Mo2TaNbAs6 (Cm), at 6 GPa
functional: HSE06 hybrid DFT
average DOS within approximately ±0.2 eV of the Fermi level: 0.296 states/eV per atom

Pb2CdSn3S6 (C2/m), -3% uniaxial strain along [100], other dimensions held
functional: GGA-PBEsol
energy difference ΔE with respect to the unstrained lattice: 9.534 meV/atom
uniaxial normal stress (compression negative): -4.424 GPa

Sn2WMoTe8 (tin tungsten molybdenum telluride) (P3m1)
functional: TASK
theoretical band gap: 0.00 eV

Mg4HgO5 (magnesium mercury oxide) (I4/m)
functional: GGA-PBEsol
average volume per atom: 10.5 A^3/atom

Co (Cmcm), FM state
functional: GGA-PBEsol
theoretical band gap: 0.00 eV
expt.: Co (P63/mmc): band gap 0 eV (a metal, no gap)

Mn-Al compound MnAl2 (P4/mmm), moments aligned in the same direction
functional: r2SCAN meta-GGA
remark: doubtful
total magnetic moment per atom: 0.62 μ_B/atom

Sn2S3Se (P-1), under biaxial strain of -2.4% in the (001) plane
functional: rev-vdW-DF2
energy difference ΔE with respect to the unstrained lattice: 6.996 meV/atom
mean in-plane stress σ∥ (positive = tensile): -1.949 GPa

M'-LuTaO4 (P2/c), under biaxial strain of +2% in the (100) plane
functional: PET-MAD-S 1.6 (machine-learned potential)
energy difference ΔE with respect to the unstrained lattice: 6.790 meV/atom
mean in-plane stress σ∥ (positive = tensile): 4.299 GPa

URuGa (P-62m), +2.25% uniaxial strain along [0001]
functional: r2SCAN meta-GGA
average DOS within approximately ±0.2 eV of the Fermi level: 1.092 states/eV per atom
spin polarization near EF: 35.12 %
largest local magnetic moment (spin contribution): 2.006 Bohr magnetons

Sr2IrO4 (strontium iridium oxide) (I4/mmm)
functional: BEEF-vdW
average volume per atom: 14.5 A^3/atom
expt.: Sr2IrO4 (I41/acd): volume 13.89 Å³/atom (diffraction)

GeC (P3m1), at 5 GPa
functional: GGA-PBEsol
remark: without LO-TO splitting
maximum zone-center phonon frequency (no LO-TO splitting): 807 cm-1

TiCo6Ge6 (P6/mmm)
functional: r²SCAN+rVV10
theoretical band gap: 0.00 eV

Al2STe2 (Imm2)
functional: mBEEF
average volume per atom: 30.5 A^3/atom

ZrSnSSe3 (Cm), -0.8% biaxial strain in the (100) plane
functional: HSE06+D3(BJ)
energy difference ΔE with respect to the unstrained lattice: 1.311 meV/atom
mean in-plane stress σ∥ (positive = tensile): -1.116 GPa

Zr2BAs (Cmcm)
functional: r²SCAN+SOC
average DOS within approximately ±0.2 eV of the Fermi level: 0.360 states/eV per atom

IrO3 (iridium oxide) (R-3c)
functional: r2SCAN meta-GGA
average volume per atom: 10.7 A^3/atom

Mn2CoSi (manganese cobalt silicide) (F-43m), lattice parameters set to Mn2CoZn values
functional: r2SCAN meta-GGA
total magnetic moment per atom: 2.19 μ_B/atom

V3WS6 (vanadium tungsten sulfide) (R3), lattice parameters set to Nb3WS6 values
functional: PBEsol+DMFT
max. long-lived d moment (PM state): 1.825 Bohr magnetons
max. d-shell μ_inst: 2.407 Bohr magnetons

BeMgHgSe3 (beryllium magnesium mercury selenide) (Cm)
functional: MACE-MPA-0 (machine-learned potential)
average volume per atom: 24.5 A^3/atom

Li9BiSb2 (Immm), +1.5% biaxial strain in the (001) plane
functional: GGA-PBEsol
remark: doubtful
CBM effective mass: 0.36 mₑ

PbSnCuSe3 (lead tin copper selenide) (P2_1/m)
functional: OFR2
average DOS within approximately ±0.4 eV of the Fermi level: 0.398 states/eV per atom

Hf-Ru-Cu compound HfRu2Cu (P4/mmm)
functional: GGA-PBEsol
average DOS within approximately ±0.2 eV of the Fermi level: 1.131 states/eV per atom
Fermi velocity averaged over the Fermi surface: 3.377 10⁵ m/s
polycrystalline shear modulus in the Voigt-Reuss-Hill approximation: 93.25 GPa
E_Hill: 246.0 GPa
single-crystal elastic constant C11: 317.8 GPa
single-crystal elastic constant C12: 166.7 GPa

SrHOCl (P63mc), +0.75% biaxial strain in the (11-20) plane
functional: HSE06 hybrid DFT
theoretical band gap: 6.51 eV

PdGa2F8 (C2/m)
functional: SCAN0
theoretical smallest valence-to-conduction band gap at the same k-point: 4.024 eV

Nb-Ni-Pt compound Nb6NiPt (Pm-3)
functional: HSE06 hybrid DFT
isotropic Poisson ratio (VRH): 0.301
longitudinal sound velocity vl (polycrystalline): 5.810 km/s
transverse acoustic velocity vT in polycrystalline form: 3.099 km/s
Debye temperature from elastic wave velocities: 403.7 K

La2AlSi (Amm2), -3% biaxial strain in the (010) plane
functional: r2SCAN meta-GGA
average volume per atom: 26.5 A^3/atom

L10 CoPt (P4/mmm), under biaxial strain of +4.5% in the (001) plane, other dimensions fixed
functional: GGA-PBEsol
remark: doubtful
spin-orbit-induced magnetic anisotropy energy (positive for an easy axis): 0.054 meV/atom
magnetocrystalline anisotropy energy per unit volume (positive values favor an easy axis): 0.608 MJ/m³
expt.: unstrained CoPt (P4/mmm): magnetic anisotropy constant 4.9 MJ/m³

Sr2FeNbO6 (strontium iron niobium oxide) (C2/m)
functional: BLYP
remark: not the ground state
theoretical band gap: 0.22 eV
expt.: Sr2FeNbO6 (cubic double perovskite, Fm-3m): band gap 2.06 eV

Ag-Pt compound Ag7Pt (C2/m)
functional: GGA-PBEsol
bulk modulus K: 135 GPa

TcPt3O6 (Cmmm)
functional: GGA-PBEsol
lowest q = 0 optical phonon frequency ν_opt (minus sign if imaginary): 132.7 cm-1

YScO3 (yttrium scandium oxide) (Pnma)
functional: HSE06 hybrid DFT
theoretical band gap: 6.30 eV
expt.: YScO3 (phase not stated): band gap 5.8 eV (film, co-sputtered on Ge)

NaLiRaSnTe4 (I-4)
functional: mBJ
directional harmonic mean hole mass ⟨1/mh*⟩⁻¹: 1.104 mₑ